Simulation summary

orthorhombic WPt2Co intermetallic (Cmcm) (at 4 GPa) was studied in DFT-LDA, where its volume equals 13.4 Å³/atom.
Within HSE06 hybrid DFT, hexagonal dihafnium silicide (P-62m) is found to have a volume of 19.0 Å³/atom.
rhombohedral yttrium ruthenium boride YRu12B6 (R-3m) was studied in LDA+SOC, where its volume equals 11.9 Å³/atom.
Within GGA-PBEsol, orthorhombic TaV2Cr4Mo intermetallic (Pmmm) is found to have a volume of 12.9 Å³/atom.
Within PBEsol+D3, rhombohedral Cd7Se3Te4 (R3m) is found to have a volume of 30.1 Å³/atom.
orthorhombic Ir4AgCu intermetallic (Amm2) was studied in GGA-PBEsol, where its volume equals 14.1 Å³/atom.
Within rVV10, triclinic C2H6N10O2 (P-1) (at 4.5 GPa) is found to have a volume of 7.8 Å³/atom. Experiment gives C2H6N10O2 (P-1) at ambient pressure a volume of 8.73 Å³/atom (153 K, diffraction).
Within EAM (force field), tetragonal Co2Pt2Cu3 intermetallic (I4mm) is found to have a volume of 12.3 Å³/atom.
cubic perovskite potassium tantalate was studied in r2SCAN meta-GGA, where its volume equals 12.8 Å³/atom. In experiments on it, the volume is 12.69 Å³/atom (298 K, diffraction).
Within PET-OMat-S (machine-learned potential), CoIn8 (P-62m) (-0.75% biaxial strain in the (0001) plane) is found to have a volume of 24.4 Å³/atom.
ScAgCu2F8 (I-4) was studied in GGA-PBEsol, where its volume equals 12.1 Å³/atom.
Ba2Au2Zn (C2/m) (-1.6% biaxial strain in the (001) plane) was studied in GGA-PBEsol, where its volume equals 28.3 Å³/atom.